DFT results

hafnium germanate (#113)
functional: DFT-PBEsol
bulk modulus: 223 GPa
experiment: HfGeO4 (I41/a): bulk modulus = 242 GPa

Ti₄ZnSiC₂ (#187)
functional: DFT-r2SCAN
energy of formation: -0.78 eV per atom

Mn3Al (I4/mmm), +2% biaxial strain in the (001) plane, other dimensions held
functional: DFT-r2SCAN
density of states within about 0.2 eV of the Fermi level: 0.602 states/eV per atom
mean Fermi velocity: 2.784 10⁵ m/s
spin polarisation near the Fermi level: -54.54 %
largest spin moment on one atom: 3.782 μB

Pb₂ZrSnO₆ (#99)
functional: DFT (LDA)
hole mass (harmonic mean over directions): 0.643 m_e
energy relative to the P4/mmm structure: -33.20 meV/atom

TaNbO5 (Pm)
functional: DFT-PBEsol
lattice constant a: 3.841 Å
lattice constant b: 3.855 Å
lattice constant c: 6.772 Å
density: 6.096 g/cm³
mean distance to the nearest neighbour: 1.923 Å
β of the conventional cell: 106.0 °

antifluorite potassium telluride
functional: GW (G0W0@PBE)
calculated smallest direct gap: 4.048 eV

CdBi₂S₄, 2D sheet
functional: DFT (LDA)
electron affinity: 5.62 eV

K2ClBr (R-3m)
functional: DFT-PBEsol
remark: without LO-TO splitting
top optical phonon: 148 cm⁻¹

MgZnO2 (Pm), -2.25% biaxial strain in the (001) plane
functional: MACE-MPA-0+D3(BJ) (machine-learned potential)
volume: 11.7 Å³ per atom

Ti2HgN2 (P4mm), at 10 GPa
functional: DFT-PBEsol
density of states within about 0.2 eV of the Fermi level: 0.410 states/eV per atom

silicon-XII
functional: CHGNet 0.3.0 (machine-learned potential)
transverse speed of sound in a polycrystal: 2.153 km/s
elastic Debye temperature: 272.0 K
experiment: Si (Fd-3m): transverse speed of sound = 5.4 km/s; Si (phase not stated): Debye temperature = 658 K (1 to 100 K, calorimetric)

CoNi2B3 (C2/m)
functional: DFT (LDA)
volume: 7.5 Å³ per atom

Hf₂Sn₂TeS₃Se₄, 2D sheet, under an in-plane biaxial strain of -1%
functional: DFT-PBE
energy relative to the unstrained cell: 1.388 meV/atom
mean in-plane stress, positive in tension: -0.504 N/m

HfPtS₄ (#10), +2% biaxial strain parallel to (100), zero out-of-plane strain
functional: GW (G0W0@PBE)
remark: doubtful: the step to a band edge, which was taken from another method's bands, may not hold here
calculated band gap: 1.38 eV

TmCr₅Cd (#194)
functional: DFT-PBE
lattice constant a: 5.058 Å
lattice constant c: 19.72 Å

silver tantalate (#221), (001) biaxial strain, ε = +1.5%
functional: DFT-PBEsol
density: 8.815 g/cm³
mean distance to the nearest neighbour: 2.152 Å
shortest distance from O to its first shell of neighbours: 1.966 Å
longest distance from O to its first shell of neighbours: 2.008 Å
strain normal to the (001) plane: -0.644 %
experiment: unstrained AgTaO3 (perovskite type): density = 9.244 g/cm³ (X-ray cell volume)

Fe₂PtPd (#139)
functional: DFT-PBE
volume: 13.9 Å³ per atom

wurtzite AlAs (P63mc), -3% biaxial strain in the (0001) plane
functional: DFT-PBEsol
volume: 21.9 Å³ per atom
experiment: unstrained AlAs (F-43m): volume = 22.67 Å³/atom (diffraction)

Ga₃AlAs₃Sb (#6)
functional: mBJ
hole mass (harmonic mean over directions): 0.186 m_e

SrHfCo₂Ga₁₀ (#47)
functional: MACE-MPA-0 (machine-learned potential)
shear modulus (Hill average): 50.00 GPa
Young's modulus (Hill average): 124.5 GPa

RuCo₂Ni₂Si₁₀ (#160), (0001) biaxial strain, ε = +3.6%
functional: DFT-PBEsol
density of states within about 0.4 eV of the Fermi level: 0.342 states/eV per atom
energy relative to the unstrained cell: 26.51 meV/atom
mean in-plane stress, positive in tension: 9.033 GPa

PbSrTi₂O₆ (#99)
functional: DFT-PBE
remark: doubtful
lattice constant c: 8.182 Å

CuPt-ordered Ga2AsSb (R3m)
functional: DFT-PBE
volume: 26.9 Å³ per atom

manganese(II) selenide (#166), (11-20) biaxial strain, ε = +2%
functional: SevenNet-0 (machine-learned potential)
highest zone-centre vibration of the computed cell: 192.3 cm⁻¹
energy relative to the unstrained cell: 6.455 meV/atom
mean in-plane stress, positive in tension: 2.514 GPa

PrMn₂Ge₂C (#123)
functional: DFT-PBE
energy of formation: -0.42 eV per atom

MnFeOS (#6)
functional: DFT-PBE
largest spin moment on one atom: 4.147 μB

NbPBr (#156), at the lattice parameters of NbAsBr
functional: PBE+D3(BJ)
density of states within about 0.2 eV of the Fermi level: 1.005 states/eV per atom
mean Fermi velocity: 2.521 10⁵ m/s

Ni (Im-3m), at 4.5 GPa
functional: DFT (LDA)
net moment: 0.43 μB per atom
experiment: Ni (bcc, Im-3m): saturation moment per atom = 0.52 μB (film under 3.5 nm thick on GaAs(001))

barium nitridoborate (#19), (001) biaxial strain, ε = +2.4%
functional: DFT-PBE
calculated smallest direct gap: 2.802 eV

copper monoselenide (#131)
functional: BLYP
remark: doubtful: it includes the strain energy of another functional's geometry
energy of formation: -0.11 eV per atom
experiment: CuSe (P63/mmc): formation enthalpy = -39.6 kJ/mol, or -0.205 eV per atom (at 298 K, by calorimetry)

Al₃As₂Sb (#156)
functional: DFT-PBE
mean electron mass: 0.09 electron masses

ZrSn3S8 (R-3m), +0.75% biaxial strain in the (0001) plane
functional: PET-OMat-S+D3(BJ) (machine-learned potential)
remark: without LO-TO splitting
top optical phonon: 320 cm⁻¹